optB88-vdW gives rhombohedral ZnSb2S (No. 160) a cell volume per atom of 28.2 A^3/atom.

MACE-MPA-0+D3(BJ) (machine-learned potential) predicts that ScGaN2 (P4/nmm) has a cell volume per atom of 10.5 A^3/atom.

HSE predicts that tetragonal NbAg2LiSe4 (No. 111) has a cell volume per atom of 30.7 A^3/atom.

r²SCAN+rVV10 predicts that tetragonal AlGaBaSe4 (No. 125) has a cell volume per atom of 28.6 A^3/atom.

SevenNet-l3i5 (machine-learned potential) predicts that orthorhombic Bi2CsF7 (No. 65) (at 5 GPa) has a cell volume per atom of 18.5 A^3/atom.

r²SCAN predicts that tetragonal AlCaSb (No. 139) has a cell volume per atom of 25.4 A^3/atom.

r²SCAN+D3(BJ)-ATM predicts that CuAlS2 (P63/mmc) (+1.2% uniaxial strain along [11-20]) has a cell volume per atom of 18.4 A^3/atom. In experiments on unstrained CuAlS2 (I-42d), the volume is 18.38 Å³/atom (diffraction).

GGA-PBEsol predicts that triclinic Pb2CdZnP3As (No. 1) has a cell volume per atom of 25.6 A^3/atom.

GAM gives tetragonal Sn4AuPt (No. 123) a cell volume per atom of 25.9 A^3/atom.

HSE06+D3 gives orthorhombic monochlorogermane (No. 36) a cell volume per atom of 17.0 A^3/atom.

PET-MAD-S 1.6 (machine-learned potential) predicts that rhombohedral Cd4S2SeTe (No. 160) has a cell volume per atom of 28.4 A^3/atom.

GGA-PBEsol gives monoclinic AgCdPt3 (No. 10) a cell volume per atom of 15.8 A^3/atom.

GGA-PBEsol gives cubic PbPd2Mn (No. 225) a cell volume per atom of 16.6 A^3/atom.

r²SCAN+D3(BJ)-ATM predicts that tetragonal copper aluminum selenide (No. 84) has a cell volume per atom of 25.2 A^3/atom. Experiment gives CuAlSe2 (I-42d) a volume of 21.54 Å³/atom (diffraction).

GGA-PBEsol predicts that Y2FeZnC (P4/mmm) (+3.6% uniaxial strain along [110]) has a cell volume per atom of 17.6 A^3/atom.

PET-OMAD-S (machine-learned potential) gives tetragonal Cd2HgS3 (No. 119) a cell volume per atom of 24.9 A^3/atom.